Simulation summary

Zn2AsAt in #122 | HSE06 hybrid DFT | theoretical Eg 1.61 eV
C11H10O3N2S in Cm | HSE06 hybrid DFT | theoretical Eg 5.16 eV
CaRu2AsP in #107 | HSE06 hybrid DFT | theoretical Eg 0.00 eV
Ni2FePaO6 in #146 | r²SCAN+U | theoretical Eg 2.38 eV
FrNaS in #129 | r²SCAN+rVV10 | theoretical Eg 2.62 eV
La2YRh4Ge3 in #115 | r2SCAN meta-GGA | theoretical Eg 0.00 eV
Sc2PdSn in P21/m | r2SCAN meta-GGA | theoretical Eg 0.00 eV
Ce2Hf2O5S2 in #139 | HSE06 hybrid DFT | theoretical Eg 2.49 eV
Bi2CuO3(SO4) in #15 | r2SCAN meta-GGA | theoretical Eg 1.69 eV
Rb2ZnCl2F2 in #139 | HSE06 hybrid DFT | theoretical Eg 5.90 eV
C10H14N8O4S2 in #14 | HSE06 hybrid DFT | theoretical Eg 4.99 eV
Cs2TaCl6 in #225 | r²SCAN+rVV10 | theoretical Eg 0.38 eV
GdBiO3 in R-3 | HSE06 hybrid DFT | theoretical Eg 3.89 eV [expt.: GdBiO3 (fluorite-type cubic, Fm-3m): band gap = 2.25 eV (powder, UV-Vis diffuse reflectance)]
Cu2NiSe4 in #2 | r2SCAN meta-GGA | theoretical Eg 0.00 eV
Ca12Cu6In in Im-3 | r2SCAN meta-GGA | theoretical Eg 0.00 eV
Li6CoCl8 in #225 | HSE06 hybrid DFT | theoretical Eg 4.41 eV
NaMn(SCN)3·3H2O in #147 | HSE06 hybrid DFT | theoretical Eg 4.38 eV
TiGeSe4 in Cmc21 | HSE06 hybrid DFT | theoretical Eg 0.94 eV
CaHo2S4 in #62 | HSE06 hybrid DFT (remark: 4f levels left out) | theoretical Eg 2.41 eV
Ag5Cu2F12 in #12 | HSE06 hybrid DFT | theoretical Eg 0.00 eV
Ac2Pu2O7 in #227 | r²SCAN+U | theoretical Eg 1.32 eV
MgZr3N4 in #139 | HSE06 hybrid DFT | theoretical Eg 0.00 eV
distorted infinite-layer CaFeO2 | GW (G₀W₀@r²SCAN) | theoretical Eg 2.17 eV
Sr3Fe2PdO9 in P-3m1 | HSE06 hybrid DFT | theoretical Eg 0.00 eV
Cs3BiO4 in P-1 | r2SCAN meta-GGA | theoretical Eg 1.98 eV
FePSe in #31 | HSE06 hybrid DFT | theoretical Eg 0.00 eV
RbCdSb in P63/mmc | HSE06 hybrid DFT | theoretical Eg 0.75 eV
PuB4O8 in C2/c | HSE06 hybrid DFT | theoretical Eg 2.98 eV
C2H12O4S in P21/c | r²SCAN+rVV10 | theoretical Eg 5.23 eV
NaYZn(SO4)3 in #161 | HSE06 hybrid DFT | theoretical Eg 6.63 eV
Ba4ZrO6 in #167 | HSE06 hybrid DFT | theoretical Eg 4.58 eV
Na4PtSc3O8 in #12 | r2SCAN meta-GGA | theoretical Eg 1.22 eV